compound & symmetry & system & experiment & functional & remark & result \\
\hline
Ta$_{3}$Cu$_{5}$ & P4/mmm & +2.4% biaxial strain in the (001) plane & - & r2SCAN & - & lattice parameter a 2.834 Å; c 14.05 Å; crystallographic density D$_{x}$ 12.67 g cm⁻³; average nearest-neighbor distance ⟨d$_{NN}$⟩ 2.603 Å; shortest Ta–X distance (X in the first shell) 2.728 Å; distance from Ta to its farthest first-shell neighbor 2.834 Å \\
AgMnF₃ & Pm-3m & lattice parameters set to AgZnF₃ values & - & LDA & - & DOS within ~0.2 eV of E$_{F}$ 0.206 states/eV per atom; near-E$_{F}$ spin polarization 68.05 %; maximum local spin moment 3.850 Bohr magnetons \\
Sc$_{4}$SiGeO$_{10}$ & I$\bar{4}$m2 & +4.5% shear strain between [110] and [001] & - & PET-OMat-S+D3(BJ) (machine-learned potential) & - & strain energy per atom 6.464 meV per atom; shear stress τ 3.668 GPa \\
La$_{7}$YO$_{12}$ & Pm & -0.8% biaxial strain in the (001) plane & - & HSE06 & - & lattice parameter a 6.198 Å; length of lattice vector b 3.527 Å; c 13.98 Å; crystallographic density D$_{x}$ 6.811 g cm⁻³; average nearest-neighbor distance ⟨d$_{NN}$⟩ 2.373 Å; shortest La–X distance (X in the first shell) 2.311 Å \\
C$_{2}$H$_{8}$N$_{6}$NiS$_{2}$ & P2$_{1}$/c & - & - & MGGAC & doubtful & hole conductivity effective mass (directional harmonic mean) 4.877 m_0 \\
NbAuGa & P$\bar{6}$m2 & on the lattice of ZrAuGa & - & PET-MAD-S 1.6 (machine-learned potential) & - & modulus of rigidity (Hill average) 46.45 GPa; VRH Young's modulus 121.6 GPa; elastic constant C$_{11}$ 203.2 GPa; elastic constant C$_{12}$ 131.2 GPa; elastic constant C$_{13}$ 71.41 GPa; elastic constant C$_{33}$ 103.2 GPa \\
Hg$_{2}$Mg$_{5}$S$_{7}$ & I$\bar{4}$m2 & - & - & PBEsol & - & bulk modulus K 58 GPa \\
CuAgAl$_{2}$S$_{2}$Te$_{2}$ & C2 & P1 order with 50% unlike pairs & - & PBEsol & - & volume per atom 23 Å^3/atom \\
Zn8AlGa & C2/m & -1.5% biaxial strain in the (001) plane, other dimensions held & - & r2SCAN+D4 & doubtful & strain energy per atom 4.334 meV per atom \\
ordered GaTe$_{0.25}$Se$_{0.75}$ & Cm & +2.4% uniaxial strain along [010], other dimensions held & - & r2SCAN+D3(BJ) & - & average electron effective mass 0.16 m_0 \\
NiAs-type MgTe & P6$_{3}$/mmc & +1% uniaxial strain along [1-100] & unstrained MgTe (P63mc): volume = 32.42 Å³/atom (diffraction) & LDA & - & volume per atom 26 Å^3/atom \\
Pt2Al3 & P-3m1 & +1.2% uniaxial strain along [0001] & - & rMS-RPBEl & - & DOS within ~0.2 eV of E$_{F}$ 0.171 states/eV per atom; strain energy per atom 1.835 meV per atom; uniaxial stress σ (positive in tension) 3.050 GPa \\